We ran DFT-PBEsol on tetragonal SrLiSeF (space group P4/nmm) and found that its V/N is 18.6 Å3/atom.
We ran DFT-r2SCAN on tetragonal Fe$_{2}$MnPdNi$_{4}$ (space group P4/mmm) and found that its V/N is 12.0 Å3/atom.
We ran r2SCAN+D3(BJ) on CrCoTe (space group Cmcm) (at 4 GPa) and found that its V/N is 16.8 Å3/atom.
When trigonal Zr$_{2}$CuAsP (space group P3m1) (under an applied pressure of 5 GPa) is calculated with PET-OMAD-S (machine-learned potential), the V/N is 16.2 Å3/atom.
Experimentally, CaNiN (P42/mmc) has a volume of 14.98 Å³/atom (diffraction). We ran DFT (LDA) on tetragonal CaNiN (space group P4$_{2}$/mmc) and found that its V/N is 13.9 Å3/atom.
We ran rVV10 on POF (space group P21) (+3.6% uniaxial strain along [001]) and found that its V/N is 16.1 Å3/atom.
When monoclinic Fe$_{2}$Pd$_{3}$Ni (space group C2/m) is calculated with EAM (force field), the V/N is 13.3 Å3/atom.
When orthorhombic TlKS (space group Pnma) is calculated with MS-PBEl, the V/N is 33.3 Å3/atom.
When tetragonal WRu$_{3}$CoSi$_{5}$ (space group P4mm) (+2.4% isotropic strain within the (001) plane) is calculated with PET-OMat-S (machine-learned potential), the V/N is 13.0 Å3/atom.
When GeBr4 (P21/c) at ambient pressure is measured, the volume is 34.68 Å³/atom (93 K, diffraction). We ran r2SCAN+D3(BJ) on tetragonal GeBr$_{4}$ (space group I$\bar{4}$2m) (under an applied pressure of 3 GPa) and found that its V/N is 28.1 Å3/atom.
We ran DFT-r2SCAN on cubic MgZrCu$_{4}$ (space group F$\bar{4}$3m) and found that its V/N is 14.3 Å3/atom.
We ran DFT-HSE06 on hexagonal TiCr$_{2}$TaC$_{2}$ (space group P6$_{3}$/mmc) (remark: doubtful: the cells may be in different spin or electronic states, so their differences needn't come from the stated change) and found that its V/N is 11.1 Å3/atom.